With r2SCAN meta-GGA, we obtain for rock-salt CaO (Fm-3m) an εs of 14. In experiments on CaO (Fm-3m), the static permittivity is 11.8 (ceramic, at 1 MHz).

Calculations on rock-salt lithium chloride (Fm-3m) with r2SCAN+rVV10 yield an εs of 11. When it is measured, the static permittivity is 11.95 (tabulated).

Calculations on antifluorite magnesium silicide with DFT-LDA yield an εs of 23. In experiments on it, the static permittivity is 20.

Calculations on rock-salt strontium oxide with r2SCAN+D3 yield an εs of 16. Experiment gives it a static permittivity of 13.3 (273 K, dielectric measurement at 2 MHz).

With revPBE, we obtain for tetragonal barium peroxide (I4/mmm) an εs of 23. In the lab, it shows a static permittivity of 10.7 (C11, at 2 MHz).

With HSE06 hybrid DFT, we obtain for Bi2Mo2O9 (P21/c) an εs of 38. Experimentally, it has a static permittivity of 38 (ceramic, at microwave frequency).

With PBE0, we obtain for B3 beryllium telluride an εs of 8.

With HSE06 hybrid DFT, we obtain for kyawthuite (bismuth antimonate) (C2/c) an εs of 18. In the lab, BiSbO4 (C2/c) shows a static permittivity of 19.3 (powder, microwave dielectric measurement).

With r2SCAN+rVV10, with HSE06's ε∞, we obtain for Mn4Nb2O9 (P-3c1) an εs of 18. In experiments on Mn4Nb2O9 (P-3c1), the static permittivity is 16 (at microwave frequency).

Calculations on monoclinic LiNb3O8 (lithium triniobate) (P2_1/c) with r2SCAN+D3 yield an εs of 34. When it is measured, the static permittivity is 34 (ceramic, at microwave frequency).

Calculations on GaP (gallium phosphide) with r2SCAN0 yield an εs of 10. When it is measured, the static permittivity is 11.1 (zincblende, 300 K).

With r2SCAN+rVV10, with HSE06's ε∞, we obtain for tetragonal Sr2CuO2Cl2 (strontium copper oxychloride) (I4/mmm) an εs of 9. When Sr2CuO2Cl2 (I4/mmm) is measured, the static permittivity is 8.3 (quoted experimental value).

Calculations on green phase Y211 with RPBE yield an εs of 26. In the lab, BaY2CuO5 (Pnma) shows a static permittivity of 8.29 (ceramic, at 1 MHz and 10 MHz, sintered density 5.04 g/cm3).

Calculations on columbite-type magnesium niobate with r2SCAN0 yield an εs of 20. Experiment gives it a static permittivity of 21.7 (powder, microwave dielectric measurement).

With PBE+D3, we obtain for rock-salt potassium iodide an εs of 5. Experiment gives it a static permittivity of 5 (298 K, at 94 GHz).

Calculations on chalcopyrite CdGeP2 (I-42d) with PBE0 yield an εs of 12. Measurements on it find a static permittivity of 12.02 (chalcopyrite).

With BLYP, we obtain for α-tin monosulfide (Pnma) an εs of 13. When it is measured, the static permittivity is 32 (orthorhombic, distorted NaCl).

With r2SCAN, with HSE06's ε∞, we obtain for inverse spinel cobalt gallate (Imma) an εs of 10. Experimentally, CoGa2O4 (spinel, Fd-3m) has a static permittivity of 9.2.

Calculations on spinel CdCr2S4 (Fd-3m) with DFT-LDA yield an εs of 16. In the lab, it shows a static permittivity of 9.79 (spinel, 300 K).

With revPBE, we obtain for C (Fd-3m) an εs of 6. In the lab, it shows a static permittivity of 5.5 (diamond, 298 K).

Calculations on Na2W2O7 (Cmce) with r2SCAN meta-GGA yield an εs of 9. Experiment gives it a static permittivity of 8.1 (ceramic, microwave frequency).

Calculations on zinc-blende silver iodide with PBE0 yield an εs of 6. As measured, AgI (F-43m) has a static permittivity of 10 (sphalerite).

With r2SCAN+D4, we obtain for dolomite calcium magnesium carbonate an εs of 7. In experiments on it, the static permittivity is 6.8 (dolomite, mean value for natural mineral).

With DFT-LDA, we obtain for monoclinic CaCuP2O7 (P2_1/c) an εs of 9. As measured, it has a static permittivity of 9.8 (monoclinic, ceramic, LCR meter).